DFT results

monoclinic ScOF in No. 11 by r2SCAN meta-GGA → calculated band gap 5.02 eV
orthorhombic Bi2Ca in No. 63 by r2SCAN meta-GGA → calculated band gap 0.00 eV [expt.: band gap = 0 eV (a metal, no gap)]
Mg4ScO4N in I4/mmm by GW (G₀W₀@r²SCAN) → calculated band gap 2.70 eV
monoclinic LuNa2CsF6 in No. 4 by r2SCAN meta-GGA → calculated band gap 6.15 eV
alpha-Li3N by DFT-LDA → calculated band gap 1.09 eV [expt.: band gap = 2.18 eV (hexagonal alpha-Li3N, single crystal, optical measurement)]
rhombohedral Ca2NCl in No. 166 by HSE06 hybrid DFT → calculated band gap 3.50 eV
rhombohedral Bi2PoTe2 in No. 166 by r²SCAN+rVV10 → calculated band gap 0.38 eV
trigonal Y2CF2 in No. 164 by DD-r²SCANH with spin-orbit coupling → calculated band gap 2.33 eV
Li3AuTe2 in Ibam by HSE06 hybrid DFT → calculated band gap 2.60 eV
scheelite-type TcKO4 by DD-r²SCANH with spin-orbit coupling → calculated band gap 6.76 eV
hexagonal BiBaLi in No. 194 by HSE06 hybrid DFT → calculated band gap 1.09 eV
tetragonal VCdLiO4 in No. 82 by TASK → calculated band gap 3.70 eV